Within LAK, a neutral H interstitial in Pt2B (space group Fddd) (24-atom cell, B-rich) (remark: doubtful: it includes the strain energy of another functional's geometry) is found to have a formation energy of 0.78 eV.
triclinic AuN2Se (space group P-1) was studied in r²SCAN+rVV10 (remark: doubtful), where its electron effective mass equals 0.86 electron masses.
Na_{Sn} in tetragonal Sr2SnO4 (space group P42/ncm) (substitution level 1/4) was studied in HSE06, where its calculated widest gap near the Fermi level equals 2.374 eV, its calculated gap between filled and empty levels equals 0.429 eV, its net spin moment of the cell equals 3 μB and its largest spin moment on one atom equals 0.846 μB. As measured, undoped Sr2SnO4 (Cmce) has an optical gap of 4.6 eV (roughly, at an unstated temperature, by optical absorption).
Within r²SCAN+D4+SOC, the (11-20) surface of Rb2K2BeAs2 (space group R-3m) (8.5 Å film) (remark: doubtful: it includes the strain energy of another functional's geometry) is found to have a surface energy of 0.36 J/m².
Within PBEsol, orthorhombic Ca2AgGa5 (space group Cmcm) is found to have a formation energy of -0.43 eV per atom.
Pb_{Cu} in stannite Cu2CoSnSe4 (substitution level 1/8) was studied in r²SCAN+rVV10, where its calculated gap between filled and empty levels equals 0.000 eV.
Within optB88-vdW, the (001) surface of PdBiTe (space group P213) (10.0 Å film) (remark: doubtful: it includes the strain energy of another functional's geometry) is found to have a surface energy of 0.59 J/m².
211 MAX phase Nb2AlC was studied in HSE12s, where its density of states within about 0.4 eV of the Fermi level equals 0.309 states/eV per atom.
Within r2SCAN, Cd_{In} (next to 4 As) in rhombohedral In3Ga4P3As4 (space group R3m) (substitution level 1/9) is found to have a substitution energy of 0.77 eV.
Within PET-MAD-S 1.6 (machine-learned potential), orthorhombic K4IBrCl2F4 (space group Amm2) is found to have a bulk modulus of 23 GPa.
A (100)-oriented film of TiPd (around 11 angstroms thick, outermost palladium swapped out for platinum) was studied in MS-B86bl, where its work function equals 3.94 eV.
Sn_{Al} in rhombohedral Zr2V3Al (space group R-3m) (substitution level 1/4) was studied in r2SCAN, where its lattice constant a equals 5.109 Å, its lattice constant c equals 13.63 Å, its mean distance from the doped site to its 12 nearest neighbours equals 2.910 Å and its change in volume per atom equals 1.382 %.
hexagonal ZrRu17 (space group P-6m2) (dopants far apart) was studied in TM, where its density of states within about 0.4 eV of the Fermi level equals 0.897 states/eV per atom.
V_{Mo}× in cubic MoCr2 (space group Fd-3m) (24-atom supercell) was studied in r2SCAN, where its mean outward shift of the defect site's first shell of neighbours equals -0.046 Å and its largest shift of a host atom equals 0.071 Å.
Within r²SCAN+SOC, orthorhombic PdAu2Al6 (space group Immm) is found to have a calculated band gap of 0.00 eV.
Within r2SCAN, orthorhombic SrCoN2 (space group Cmce) is found to have a density of 5.228 g/cm³, a mean distance to the nearest neighbour of 1.952 Å, a lattice constant a of 5.504 Å, a lattice constant b of 11.01 Å, a lattice constant c of 7.319 Å and a mean distance from Co to its 4 nearest neighbours of 1.796 Å.
V_{O}× (site 2 of 2) in rhombohedral ScInO3 (space group R3) (40-atom cell, chemical potentials of the pure elements) was studied in rMS-RPBEl (remark: doubtful: it includes the strain energy of another functional's geometry), where its formation energy equals 3.54 eV.
Within WC, As substituting for S (next to 2 Cu and 2 Fe) in CuFe2S3 (space group Pnma) (1 in 12) (remark: doubtful: the run may have ended in a false, metastable or unconverged electronic or spin state) is found to have a density of states within about 0.4 eV of the Fermi level of 0.699 states/eV per atom.
Within PBEsol, Sr substituting for Sc in thortveitite (Sc2Si2O7) (space group C2/m) (1 in 6) is found to have a net spin moment of the cell of 0.999 μB and a largest spin moment on one atom of 0.163 μB.
The (100) face of orthorhombic V5Al (space group Cmmm) (6.4 Å thin film) was studied in PBEsol, where its surface energy equals 2.62 J/m².
tetragonal Mo2IrCo (space group P4/mmm) was studied in r2SCAN, where its density of states within about 0.2 eV of the Fermi level equals 0.617 states/eV per atom and its mean Fermi velocity equals 5.272 10⁵ m/s.
The (100) surface of Nb5Pd2 (space group I4/mmm) (4.9 Å film) was studied in HSE06 (remark: doubtful: it includes the strain energy of another functional's geometry), where its surface energy equals 2.37 J/m².
Within PBEsol, the (101) surface of SrGa6 (space group P4/nbm) (4.8 Å film) (remark: doubtful: the cells may differ in a second way, such as a distortion that only some of them made, so their differences needn't come from the stated change) is found to have a surface energy of 0.70 J/m².
V_{Zr}× (4-fold site) in orthorhombic Zr4GaC2 (space group Cmcm) (42-atom supercell) was studied in r²SCAN-L, where its density of states within about 0.4 eV of the Fermi level equals 0.519 states/eV per atom.
Within HSE12, a (110) film of Zr3Fe2Rh (about 9 Å thick ({110} on the underlying cubic axes), with Co for the outermost Fe) (remark: doubtful) is found to have a work function of 3.89 eV.
monoclinic Pb3Sn3Te2Se4 (space group Cm) was studied in PBEsol, where its density equals 7.372 g/cm³, its mean distance to the nearest neighbour equals 2.977 Å, its lattice constant a equals 43.25 Å, its lattice constant b equals 4.345 Å, its lattice constant c equals 7.540 Å and its β of the conventional cell equals 99.98 °.
Ru2CoNi2Al3 (space group R3m) was studied in r2SCAN, where its density of states within about 0.4 eV of the Fermi level equals 0.520 states/eV per atom, its spin polarisation near the Fermi level equals -37.94 % and its largest spin moment on one atom equals 2.180 μB.
orthorhombic PtGeTe (space group Pca21) was studied in PET-MAD-S 1.6 (machine-learned potential), where its volume equals 20.9 Å³ per atom.
Within r2SCAN, a (100)-oriented film of RbIn4I5 (around 11 Å thick, {310} surface in the parent cubic setting, substitutional Au on the outermost In sites) is found to have an ionization energy of 5.08 eV.
Within r2SCAN, tetragonal Ba2MoO4 (space group I4/mmm) is found to have a density of states within about 0.4 eV of the Fermi level of 0.393 states/eV per atom.
V_{Sn}× (site 1 of 2) in monoclinic Mg3Sn2ZnO6 (space group Pm) (24-atom cell, chemical potentials of the pure elements) was studied in HSE06+D3(BJ) (remark: doubtful: it includes the strain energy of another functional's geometry), where its formation energy equals 1.90 eV.
Within HSE06+D3, triclinic ordered ReSe0.5Te1.5 (space group P-1) is found to have a lattice constant a of 6.879 Å, a lattice constant b of 7.040 Å, a lattice constant c of 7.137 Å, a density of 9.550 g/cm³, a mean distance to the nearest neighbour of 2.554 Å and a mean spacing of the layers of 6.840 Å.